Simulation summary

PBEsol run on Mg2YSiGe [Cmme], 2 + 2 superlattice finished: density of states within about 0.4 eV of the Fermi energy = 0.417 states/eV per atom
LDA run on V6MoFe [Pm-3] finished: density of states within about 0.4 eV of the Fermi energy = 1.138 states/eV per atom
r2SCAN+D3(BJ) run on SrCaAgMg [Pm], superlattice with a 1 + 1 repeat finished: density of states within about 0.4 eV of the Fermi energy = 0.717 states/eV per atom
PBEsol+DMFT run on CuAu-type NiPt finished: long-time d-shell moment in the paramagnet (maximum over sites) = 0.302 μ_B, highest instantaneous on-site magnetic moment of the d electrons = 1.061 μ_B, effective mass enhancement = 1.599
r2SCAN run on Ca2VO3 [P-3m1] (remark: not the ground state) finished: electron band mass = 0.59 m0
WC run on Ir2SiGeP2 [Pm], 2 + 2 superlattice finished: volume per atom = 15.4 Å³/atom
MACE-MPA-0 (machine-learned potential) run on TaNbAu6Zn4 [P4/mmm], superlattice with a 1 + 1 repeat finished: modulus of rigidity (Hill average) = 33.34 GPa, aggregate Young's modulus Y (VRH) = 92.32 GPa, elastic modulus C11 = 161.6 GPa, elastic modulus C12 = 113.2 GPa, elastic modulus C13 = 124.9 GPa, elastic modulus C33 = 151.2 GPa
PET-MAD-S 1.6 (machine-learned potential) run on MoTeSeF [P2/m], superlattice with a 1 + 1 repeat finished: modulus of rigidity (Hill average) = 33.98 GPa, aggregate Young's modulus Y (VRH) = 90.62 GPa, VRH Poisson's ratio = 0.334, longitudinal sound velocity vl (polycrystalline) = 4.311 km s⁻¹, polycrystalline shear wave velocity = 2.154 km s⁻¹, ΘD (elastic) = 273.4 K
PET-MAD-S 1.6 (machine-learned potential) run on Ti3Ag3Pt2 [R-3m], superlattice with a 2 + 2 repeat finished: formation energy from the elements = -0.33 eV atom⁻¹
r2SCAN run on TaNb2WGa2 [P4mm], superlattice with a 2 + 2 repeat finished: formation energy from the elements = -0.14 eV atom⁻¹
HISS run on wurtzite zinc monosulfide [P63mc] finished: elastic modulus C33 = 156.9 GPa, elastic modulus C44 = 31.58 GPa, VRH Poisson's ratio = 0.301, longitudinal sound velocity vl (polycrystalline) = 5.638 km s⁻¹, polycrystalline shear wave velocity = 3.005 km s⁻¹, ΘD (elastic) = 370.8 K; vs measured: C33 138 GPa (single crystal, ultrasonic), C44 29 GPa (single crystal, ultrasonic), Poisson's ratio 0.31 (single crystal); ZnS (phase not stated): longitudinal speed of sound 5.47 km/s, Debye temperature 306 K (298 K, from elastic constants, from room-temperature elastic constants); ZnS (sphalerite, F-43m): transverse speed of sound 2.56 km/s
r2SCAN+D3(BJ) run on chalcopyrite copper aluminum selenide finished: theoretical Eg = 1.58 eV; vs measured: band gap 2.67 eV (chalcopyrite)
HSE06 run on Mg2ZnAs2 [P3m1] finished: volume per atom = 20.1 Å³/atom
r2SCAN run on ScCoZn [Imma] finished: a-axis lattice constant = 5.012 Å, cell parameter along the b axis = 5.168 Å, c-axis lattice parameter = 6.770 Å, mass per unit volume = 6.413 g cm⁻³, mean nearest-neighbour distance = 2.571 Å, average distance from Co to its 12 nearest neighbors = 2.706 Å
r2SCAN run on HfSnPb [Amm2], 1 + 1 superlattice finished: formation energy from the elements = -0.04 eV atom⁻¹
PBEsol run on BaAu2AlGa [Pmm2], superlattice with a 1 + 1 repeat finished: 193 nm refractive index = 1.019